First-principles data

We ran DFT-LDA on ordered W0.75Mo0.25S2 in No. 187 and found that its calculated energy gap is 0.81 eV. As measured, W0.75Mo0.25S2 (alloy, P63/mmc) has a band gap of 2.27 eV (1 layer, 300 K, scanning tunnelling spectroscopy). We ran HSE06 hybrid DFT on YC3O6H3 in No. 160 (on the lattice of NdC3O6H3) and found that its calculated energy gap is 5.83 eV. We ran DFT (PBEsol) on Al3La3N2O6 in No. 8 (+3% uniaxial strain along [010], other dimensions held) and found that its calculated energy gap is 2.30 eV. When Zr2SrCaO6 in No. 38 is calculated with PBE0@PBE, the calculated energy gap is 6.19 eV. We ran r2SCAN meta-GGA on MnAs in F-43m and found that its calculated energy gap is 0.00 eV. In experiments on MnAs (P63/mmc), the band gap is 0 eV (metallic, no gap). When ordered Si0.125Ge0.875 in No. 215 (+2% biaxial strain in the (110) plane) is calculated with GFN1-xTB (tight binding), the calculated energy gap is 0.00 eV. When Bi2MnSe4 in No. 12 (-1.5% biaxial strain in the (001) plane) is calculated with LDA+U, the calculated energy gap is 0.59 eV. We ran GW (G0W0@PBE) on ordered MoSe0.5Te1.5 in No. 156 (+2% uniaxial strain along [0001]) and found that its calculated energy gap is 1.03 eV. We ran r²SCAN+rVV10 on AuO2 in No. 166 and found that its calculated energy gap is 0.00 eV. When InAgPdCo in No. 216 (at 4 GPa) is calculated with DFT (PBE), the calculated energy gap is 0.00 eV. We ran HSE06@PBE on ordered BiI0.5Br0.5 in No. 8 (+4.5% shear strain between [100] and [010]) and found that its calculated energy gap is 0.81 eV. Experiment gives BiI0.5Br0.5 (alloy, C2/m) a band gap of 0.1 eV (77 K, laser ARPES on cleaved). When HfSnO4 in P21/m is calculated with DFT (PBEsol), the calculated energy gap is 2.72 eV. When ordered Ge0.25Si0.75O2 in No. 12 (+1% biaxial strain in the (100) plane, other dimensions held) is calculated with HSE06@PBE, the calculated energy gap is 5.60 eV. We ran HSE06@PBE on Al3B5N8 in No. 5 (+3% biaxial strain in the (100) plane) and found that its calculated energy gap is 4.21 eV. When AlFeSc2O6 in No. 225 is calculated with DFT (PBE), the calculated energy gap is 0.00 eV. When NbTaK2O6 in No. 6 is calculated with r2SCAN meta-GGA, the calculated energy gap is 2.45 eV. When KTa0.5Nb0.5O3 (alloy) is measured, the band gap is 3.6 eV. We ran DFT (PBEsol) on a sheet of HfNbS4 (-2% biaxial strain in its plane) and found that its calculated energy gap is 0.00 eV. When AlZr4HfN6 in No. 6 is calculated with AM05, the calculated energy gap is 0.00 eV. We ran DFT (PBEsol) on Pb5SSe2Te2 in No. 160 (+2.4% biaxial strain in the (0001) plane, other dimensions held) and found that its calculated energy gap is 0.43 eV. We ran PBE0 on AlIn2P2Sb in No. 44 and found that its calculated energy gap is 1.78 eV. When InCuPd in No. 156 (on the lattice of AgCuIn) is calculated with RPBE, the calculated energy gap is 0.00 eV. When ZrHf2Ge3N8 in No. 1 (on the lattice of Hf2ZrSi3N8) is calculated with HSE06@PBE, the calculated energy gap is 3.55 eV. When a 2D sheet of HfSe2 is calculated with RPBE, the calculated energy gap is 0.80 eV. When Y2GeSiO7 in No. 6 (+2% biaxial strain in the (001) plane) is calculated with TPSS, the calculated energy gap is 4.31 eV. We ran r2SCAN meta-GGA on In2GaTe2S2 in Pm (+3% uniaxial strain along [100], other dimensions held) and found that its calculated energy gap is 0.00 eV. We ran GW (G0W0@PBE) on rock-salt PbSe in Fm-3m and found that its calculated energy gap is 0.59 eV. As measured, PbSe (Fm-3m) has a band gap of 0.28 eV (direct). When Na2V3S6Te in P-62m (+2.25% shear strain between [0001] and [1-100]) is calculated with DFT-LDA, the calculated energy gap is 0.00 eV. When InAuTe2 in No. 187 (at 2 GPa) is calculated with DFT-LDA, the calculated energy gap is 0.00 eV. When Cr5Te8 in P-3m1 (-2% biaxial strain in the (0001) plane) is calculated with DFT (PBE), the calculated energy gap is 0.00 eV. We ran HSEsol on InCuS2 in P3m1 and found that its calculated energy gap is 1.19 eV. When InCuS2 (chalcopyrite, I-42d) is measured, the band gap is 1.53 eV. When NbTaY2O8 in No. 21 is calculated with PBE0@PBE, the calculated energy gap is 4.70 eV. When NiPdSi2 in No. 11 (+0.5% biaxial strain in the (001) plane) is calculated with WC, the calculated energy gap is 0.00 eV.